First-principles data

At the r²SCAN-L level, Al2AuCaPd (Fmm2, No. 42) shows a volume of 19.7 Å3/atom.
At the DFT (PBEsol) level, Hg2Zn2SeTe3 (P3m1) shows a volume of 29.8 Å3/atom.
At the r²SCAN+SOC level, Br4HgLi2 (I-4, No. 82) shows a volume of 29.1 Å3/atom.
At the HSE06 hybrid DFT level, CaNb2O6 (C2/m, No. 12) shows a volume of 13.8 Å3/atom. When CaNb2O6 (Pbcn) is measured, the volume is 12.41 Å³/atom (diffraction).
According to r2SCAN meta-GGA, CoMoNi2Si5 (I-4m2, No. 119) has a volume of 13.3 Å3/atom.
At the r2SCAN meta-GGA level, ordered Ca2AsCl0.5I0.5 (C2/m, No. 12) shows a volume of 28.9 Å3/atom.
At the DFT (PBEsol) level, SrMn2F6 (C2/m) (remark: not the ground state) shows a volume of 15.6 Å3/atom.
According to r²SCAN+rVV10, FeGeOSe (Pca21, No. 29) (remark: not the ground state) has a volume of 18.3 Å3/atom.
At the DFT (PBEsol) level, HLiPd (P4/mmm, No. 123) shows a volume of 9.9 Å3/atom.
At the PET-OMAD-S (machine-learned potential) level, CdTaCu4 (F-43m) shows a volume of 13.4 Å3/atom.
At the PET-MAD-S 1.6 (machine-learned potential) level, ordered Cd0.8Hg0.2S (Imm2, No. 44) shows a volume of 25.5 Å3/atom.
According to rMS-RPBEl, Sc6CuTeSe (P-6) has a volume of 21.4 Å3/atom.